DFT results

In the lab, Li (P63/mmc) shows a volume of 21.34 Å³/atom (78 K, diffraction). According to PBE, hcp Li has a volume of 20 Å³ per atom.